compound & symmetry & system & expt. & method & remark & calculated band-gap energy [eV] \\
\hline
Ga$_4$SnTe$_7$ & P$\bar{3}$m1, No. 164 & fixed GeGa$_4$Te$_7$ cell & - & DFT-LDA & - & 0.00 \\
ordered In$_{0.5}$Ga$_{0.5}$N & R3m, No. 160 & - & In0.5Ga0.5N (alloy, wurtzite, P63mc): band gap 1.75 eV (film, 295 K, optical absorption) & DFT (PBE) & doubtful: the gap is so narrow that the bands may be crossed or inverted & 0.11 \\
Bi$_2$In$_2$Ni$_3$ & C2/m, No. 12 & (010) plane strained biaxially by +2.4%, remaining dimensions unchanged & - & DFT (PBEsol) & - & 0.00 \\
S$_3$Sb$_2$ & R$\bar{3}$m, No. 166 & - & S3Sb2 (stibnite, Pnma): band gap 1.72 eV & PBE0 & - & 1.10 \\
V2STe2 & P-6m2 & +1.8% shear strain between [1-100] and [11-20] & - & DFT (PBEsol) & - & 0.00 \\
layered perovskite KLaO$_4$Ti & - & (001)-plane biaxial strain: -1.6% & unstrained KLaO4Ti (P4/nmm): band gap 4.09 eV (powder) & DFT-LDA & - & 2.39 \\
Pb4Nb2O9 & P-3m1 & - & - & HSE06@PBE & - & 3.48 \\
ordered Cd$_{0.5}$Zn$_{0.5}$WO$_4$ & P2, No. 3 & (100)-plane biaxial strain: +3% & - & mBJ & - & 3.84 \\
Ga$_2$S$_2$Te & I4/mmm, No. 139 & fixed In$_2$S$_2$Te cell & - & DFT (PBEsol) & - & 0.00 \\
C$_2$Cs$_2$Pd & P$\bar{3}$m1, No. 164 & - & - & GW (G0W0 from PBE) & - & 2.36 \\
AlAsGa$_2$P$_2$ & I$\bar{4}$m2, No. 119 & - & - & DFT (PBEsol) & - & 1.33 \\
FeNi$_2$Pt & Pmma, No. 51 & +1.2% uniaxial strain parallel to [100] & - & DFT (PBEsol) & - & 0.00 \\